Simulation summary

With GGA-PBEsol, we obtain for In₃Al₂GaSb₃As₃ in Cm an average volume per atom of 29 Å³/atom. Calculations on Ge₃Si₂C₃ in Pm (+2.4% (100) biaxial strain) with MACE-MPA-0 (machine-learned potential) yield an average volume per atom of 14 Å³/atom. With r2SCAN+SOC, we obtain for Cu₃GaN in Pm-3m (pressurized to 7.5 GPa) a mean density of states in a window of roughly ±0.2 eV centred on EF of 0.352 states/eV per atom. Calculations on Sc₃B₅N₈ in P3m1 with LDA (remark: doubtful: it includes the strain energy of another functional's geometry) yield a heat of formation of -0.8 eV/atom. Calculations on GaP in R-3m (+1% biaxial strain in the (11-20) plane) with GGA-PBEsol (remark: without LO-TO splitting) yield a highest Γ-point phonon frequency of 448 1/cm. Measurements on unstrained GaP (zincblende, F-43m) find a highest zone-centre phonon of 365 cm⁻¹ (quoted experimental phonon frequency). With rSCAN, we obtain for RuIr₃O₈ in R-3 (+3% (11-20) biaxial strain) (remark: doubtful) a mean density of states in a window of roughly ±0.4 eV centred on EF of 0.617 states/eV per atom. With GGA-PBE, we obtain for a two-dimensional structure of CuSnO₂ (remark: doubtful) a mean density of states in a window of roughly ±0.2 eV centred on EF of 0.268 states/eV per atom. Calculations on L10 NiFe in P4/mmm (-1% biaxial strain in the (001) plane) with GGA-PBE yield a mean density of states in a window of roughly ±0.2 eV centred on EF of 0.641 states/eV per atom, an average electron speed at the Fermi level of 4.667 10⁵ m/s, an electron spin polarization in an energy window around EF of -37.69 %, a max. atomic spin moment ms of 2.608 μ_B, a strain energy of 1.968 meV per atom and a mean in-plane normal stress in the tension-positive convention of -2.788 GPa. In the lab, unstrained Fe0.5Ni0.5 (alloy, Fm-3m) shows an ordered moment of 2.6 μB (for Fe, neutron diffraction and magnetometry). Calculations on CoPd in P-6m2 (at the lattice parameters of CoAg) with GGA-PBEsol yield a mean density of states in a window of roughly ±0.2 eV centred on EF of 1.114 states/eV per atom, an average electron speed at the Fermi level of 3.289 10⁵ m/s, an electron spin polarization in an energy window around EF of -72.06 % and a max. atomic spin moment ms of 2.041 μ_B. Measurements on unstrained Co0.5Pd0.5 (alloy, Fm-3m) find an ordered moment of 1.97 μB (for Co, magnetic diffuse neutron scattering). Calculations on VReTe₄ in P-6m2 (pressurized to 0.5 GPa) with LDA yield a mean density of states in a window of roughly ±0.2 eV centred on EF of 0.693 states/eV per atom, an electron spin polarization in an energy window around EF of -31.97 % and a max. atomic spin moment ms of 0.909 μ_B. With PBE+D3, we obtain for NaGaO2 in P3m1 (remark: doubtful: it includes the strain energy of another functional's geometry) a heat of formation of -1.7 eV/atom. Calculations on ordered In₀.₈₇₅Al₀.₁₂₅As in P-42m with PET-OMat-S (machine-learned potential) yield an average volume per atom of 29 Å³/atom.